First-principles data

We ran vdW-DF3-opt2 on BaCaW2O8 (I-4) (remark: doubtful) and found that its hole eff. mass (directional harmonic avg.) is 2.386 m_0.

When Cd₄ZnSTe₄ (R3m) is calculated with DFT (r2SCAN), the lowest q = 0 optical phonon frequency ν_opt (minus sign if imaginary) is 21.94 1/cm.

We ran DFT (PBEsol) on SrNi2As2 (P-3m1) and found that its mean density of states in a window of roughly ±0.2 eV centred on EF is 0.601 states/eV per atom, its Drude plasma energy ħω_p averaged over directions is 4.589 eV, its in-plane Drude plasma frequency is 4.980 eV, its unscreened plasma frequency along c is 3.686 eV, its direction-averaged ρλ is 12.61 10⁻¹⁶ Ω m² and its bulk resistivity × MFP, basal plane is 10.72 10⁻¹⁶ Ω m².

When CsKIn2Pb2 (P4mm) (+2.25% shear strain between [100] and [001]) is calculated with hybrid DFT (HSE06), the theoretical bandgap is 0.00 eV.

When InAl₂Ga₂PAs₄ (Cm) is calculated with DFT (PBEsol), the theoretical bandgap is 0.90 eV.

When WRu3N4 (P3m1) is calculated with DFT (PBEsol), the mean density of states in a window of roughly ±0.2 eV centred on EF is 0.588 states/eV per atom, the modulus of rigidity (Hill average) is 77.47 GPa, the E_VRH is 212.7 GPa, the single-crystal elastic constant C11 is 373.5 GPa, the single-crystal elastic constant C12 is 141.2 GPa and the single-crystal elastic constant C13 is 280.8 GPa.

When Na₂Ga₂Se₃Te (C2) is calculated with DFT (r2SCAN), the lowest q = 0 optical phonon frequency ν_opt (minus sign if imaginary) is 50.06 1/cm.

When MnNiIrSn (Pmmm) is calculated with DFT (PBEsol), the average volume per atom is 14.3 A^3/atom.

When ScBiSb2Se2Te4 (Pm) is calculated with rVV10, the theoretical bandgap is 0.56 eV.

We ran PET-MAD-S 1.6 (machine-learned potential) on CsRbSbF5 (Amm2) and found that its E_f is -2.84 eV/atom.

When Ga₃AlSb₄ (Pm) is calculated with HISS, the theoretical bandgap is 1.07 eV.

We ran hybrid DFT (HSE06) on YRh (P21/m) and found that its average volume per atom is 20.9 A^3/atom. Experiment gives YRh (Pm-3m) a volume of 19.77 Å³/atom (diffraction).